{"formula": "hexagonal La2O3", "sg": "P-3m1", "case": "(0001) surface, 6.0 Å film", "xc": "r2SCAN", "computed energy band gap [eV]": 4.40, "experiment": "bulk La2O3 (P-3m1): band gap 5.4 eV (single crystal, optical absorption edge)"}
{"formula": "CdPt2Sn", "sg": "P-6m2", "case": "neutral Sn self-interstitial, supercell size: 32 atoms, reference: pure elements", "xc": "LAK", "remark": "doubtful: it includes the strain energy of another functional's geometry", "defect formation energy [eV]": 1.20}
{"formula": "BiSbSe2Te", "case": "atomically thin sheet", "xc": "PBE0@PBE", "ionization potential (IP) [eV]": 6.26}
{"formula": "rutile (O2Ti)", "case": "(110) facet, film 13.1 angstroms in thickness", "xc": "RPBE", "surface energy [J/m2]": 0.23, "experiment": "O2Ti (rutile, P42/mnm): mean surface energy 2.2 J/m² (surface enthalpy)"}
{"formula": "BaGa2InNaP4", "sg": "P-42m", "xc": "PBEsol", "remark": "doubtful", "electronic DOS in a window of about ±0.4 eV centered on the Fermi energy [states/eV per atom]": 0.134}
{"formula": "O4SnTi(100) surface", "sg": "Cmmm", "case": "film 10.0 angstroms in thickness", "xc": "SCAN", "ionization potential (IP) [eV]": 7.85}
{"formula": "HfO8Si2Zr", "sg": "I-4m2", "case": "neutral Hf antisite on the Si site (site 2 of 2), supercell size: 36 atoms, reference: pure elements", "xc": "SCAN", "remark": "doubtful: it includes the strain energy of another functional's geometry", "defect formation energy [eV]": 1.47}
{"formula": "NbP2(100) surface", "sg": "C2/m", "case": "film 15.4 angstroms in thickness", "xc": "PBEsol", "E_vac − E_F [eV]": 3.73}
{"formula": "O5Ta2", "sg": "Pbam", "case": "Hf-for-Ta substitution, 1 out of 8", "xc": "PBEsol", "unit-cell parameter a [Å]": 5.907, "b [Å]": 12.03, "c [Å]": 3.663, "doped-site bond distance d_avg, averaged over the 5 nearest neighbours [Å]": 2.002, "change in average atomic volume [%]": 6.917}
{"formula": "Cd3SSe2(100) surface", "sg": "Imm2", "case": "film 8.6 angstroms in thickness", "xc": "r2SCAN", "conduction band minimum below the vacuum level [eV]": 4.28}
{"formula": "Hf2LaO7Y", "sg": "Imma", "case": "neutral missing O atom (site 3 of 4), supercell size: 44 atoms, reference: pure elements", "xc": "r2SCAN", "remark": "doubtful: it includes the strain energy of another functional's geometry", "defect formation energy [eV]": 6.32}
{"formula": "C5Nb2Ta3", "sg": "R-3m", "xc": "r2SCAN+D3(BJ)-ATM+SOC", "electronic DOS in a window of about ±0.4 eV centered on the Fermi energy [states/eV per atom]": 0.332}
{"formula": "chalcopyrite CuAlSe2", "sg": "I-42d", "case": "(110) surface, 6.0 Å film", "xc": "PBE", "surface energy [J/m2]": 0.31}
{"formula": "Al4As2PSb", "case": "(11-20)-oriented slab, thickness: approx. 8 Å, indexing: ordered cell, substitution: N for outermost Sb", "xc": "PBE", "computed energy band gap [eV]": 1.24}
{"formula": "BrCl5Li6", "sg": "P2/m", "xc": "PBEsol", "computed largest E_g near the Fermi energy [eV]": 5.514, "computed E_LUMO − E_HOMO [eV]": 5.514}
{"formula": "Al3O6Sc", "sg": "Cm", "case": "neutral missing Al atom (site 2 of 3), 30-atom supercell", "xc": "revPBE", "total magnetization of the cell [μ_B]": 3, "largest local magnetic moment (spin contribution) [μ_B]": 0.599}